Simulation summary

When undoped BaSnO3 (perovskite, Pm-3m) is measured, the band gap is 3.1 eV. HSE06 hybrid DFT predicts that a Cl substitutional on O (site 2 of 2) in BaSnO₃ in #140 (on 1 of 18 sublattice sites) has a calculated largest Eg near the Fermi energy of 1.786 eV and a calculated highest occupied to lowest unoccupied eigenvalue gap of 0.000 eV.

r2SCAN-L predicts that As₂Se₅ in #43 has a calculated largest Eg near the Fermi energy of 2.004 eV and a calculated highest occupied to lowest unoccupied eigenvalue gap of 2.004 eV.

r2SCAN+D4 predicts that a neutral K vacancy (10-fold site) in K3OBr in P4/mbm (30-atom cell) has a calculated largest Eg near the Fermi energy of 1.558 eV and a calculated highest occupied to lowest unoccupied eigenvalue gap of 0.000 eV.

In experiments on ScNbO4 (P2/c), the optical gap is 4.8 eV (from a fit with excitons, not a Tauc plot, at room temperature, by diffuse reflectance, on a powder). HSE06 hybrid DFT gives monoclinic wolframite ScNbO₄ a calculated largest Eg near the Fermi energy of 5.141 eV and a calculated highest occupied to lowest unoccupied eigenvalue gap of 5.141 eV.

DFT (PBEsol) predicts that a neutral As vacancy (next to 3 Ge) in Na2BeGeAs2 in P3m1 (54-atom cell) has a calculated largest Eg near the Fermi energy of 0.298 eV and a calculated highest occupied to lowest unoccupied eigenvalue gap of 0.000 eV.

HSE06@PBE predicts that a neutral S-site vacancy (3-fold site) in a sheet of Sb₂S₃ (30-atom simulation cell) has a calculated largest Eg near the Fermi energy of 1.415 eV and a calculated highest occupied to lowest unoccupied eigenvalue gap of 1.415 eV.

M06-2X predicts that a Ge substitutional on In in Li₂InGaS₄ in #82 (on 1 of 4 sublattice sites) (remark: doubtful: the run may have ended in a false, metastable or unconverged electronic or spin state) has a calculated largest Eg near the Fermi energy of 2.561 eV, a calculated highest occupied to lowest unoccupied eigenvalue gap of 0.000 eV, a net spin magnetic moment per cell of 0.500 μB and a maximum site-projected spin moment of 0.129 μB.

DFT (PBEsol) predicts that In₄AlP₄As in #119 has a calculated largest Eg near the Fermi energy of 0.697 eV and a calculated highest occupied to lowest unoccupied eigenvalue gap of 0.697 eV.

DFT-LDA gives a neutral In-site vacancy (site 3 of 4) in ordered In₂S₁.₅Se₁.₅ in #8 (30-atom simulation cell) (remark: doubtful) a calculated largest Eg near the Fermi energy of 0.280 eV.

TASK gives Ga₅AlP₂Sb₄ in #1 a calculated largest Eg near the Fermi energy of 1.449 eV and a calculated highest occupied to lowest unoccupied eigenvalue gap of 1.449 eV.

HSE06 hybrid DFT predicts that a Ga substitutional on Zn in ZnSiO₃ in #30 (on 1 of 8 sublattice sites) has a calculated largest Eg near the Fermi energy of 3.895 eV and a calculated highest occupied to lowest unoccupied eigenvalue gap of 0.000 eV.

HSE06 hybrid DFT predicts that BaYCuS₃ in #63 has a calculated largest Eg near the Fermi energy of 2.147 eV and a calculated highest occupied to lowest unoccupied eigenvalue gap of 2.147 eV.

DFT (PBEsol) gives a Cl substitutional on S in Cu₂GaAlS₂Se₂ in #5 (12.5% Cl substitution) a calculated largest Eg near the Fermi energy of 0.447 eV and a calculated highest occupied to lowest unoccupied eigenvalue gap of 0.000 eV.

PBEsol0 predicts that the neutral Se self-interstitial in Ca₂Al₂Se₅ in #164 (36-atom simulation cell) has a calculated largest Eg near the Fermi energy of 2.416 eV and a calculated highest occupied to lowest unoccupied eigenvalue gap of 2.416 eV.

HISS gives Cu₂ZnGeTe₄ in #82 (remark: doubtful) a calculated largest Eg near the Fermi energy of 0.778 eV.

HSE06 hybrid DFT gives Sr₂VN₃ in #15 a calculated largest Eg near the Fermi energy of 2.580 eV and a calculated highest occupied to lowest unoccupied eigenvalue gap of 2.580 eV.